DFT results

Si1 Ti1 (space group #225)
functional: SCAN
E_form: -0.4 eV per atom
experiment: Si1 Ti1 (Pnma): formation enthalpy = -164.6 kJ/mol (298 K)

Ge1 Si13 (space group #160), (0001) in-plane biaxial strain of +1%
functional: PBE
hole effective mass (harmonic mean over directions): 0.215 mₑ
strain-induced change in total energy: 2.688 meV per atom
mean in-plane normal stress in the tension-positive convention: 2.047 GPa

C4 Ta3 W1 (space group #166)
functional: PBEsol
volume: 11 Å³ per atom

AgFeS2O8 (space group C2/m)
functional: r2SCAN
largest single-site spin moment (m_max): 4.190 Bohr magnetons

N2 Ta1 V1 (space group #187)
functional: r2SCAN
volume: 10 Å³ per atom

Ga8 Gd1 Ru4 (space group #139), (001) in-plane biaxial strain of -1.5%
functional: PET-OMat-S (machine-learned potential)
strain-induced change in total energy: 5.399 meV per atom
mean in-plane normal stress in the tension-positive convention: -3.669 GPa

bixbyite V₂O₃
functional: AM05
largest single-site spin moment (m_max): 1.972 Bohr magnetons
experiment: ordered moment = 0.71 μB (cubic bixbyite, for V, 4 K, neutron powder diffraction)

Ga1 In1 Rb2 Se4 (space group #121)
functional: LDA
volume: 27 Å³ per atom

Bi4 Sn1 Te7 (space group #164), (0001) in-plane biaxial strain of +1.2%
functional: rev-vdW-DF2
perpendicular strain ε_⊥ along the (0001) normal: -1.344 %

Hf1 O7 Sr3 Ti1 (space group #107)
functional: PBEsol
electron effective mass: 0.65 mₑ

Fe1 H4 Rb1 (space group #123)
functional: PBEsol
remark: not the ground state
E_form: 0.1 eV per atom

F2 Ge1 N2 Si1 (space group #65), at 1.5 GPa
functional: HSE06@PBE
calculated band gap: 2.8 eV

N5 Nb4 V1 (space group #187)
functional: LDA
E_form: -1.5 eV per atom

As1 Bi1 Ca4 (space group #107), at 0.5 GPa
functional: PET-OMAD-S (machine-learned potential)
volume: 29 Å³ per atom

PbSi3C2Ge2 (space group Cmm2), -2% uniaxial strain along [001]
functional: revPBE
N(E) within ~0.2 eV of E_F: 0.265 states/eV per atom

Mo1 S8 W3 (space group #44), (010) in-plane biaxial strain of -3%
functional: GFN1-xTB (tight binding)
hole effective mass (harmonic mean over directions): 1.113 mₑ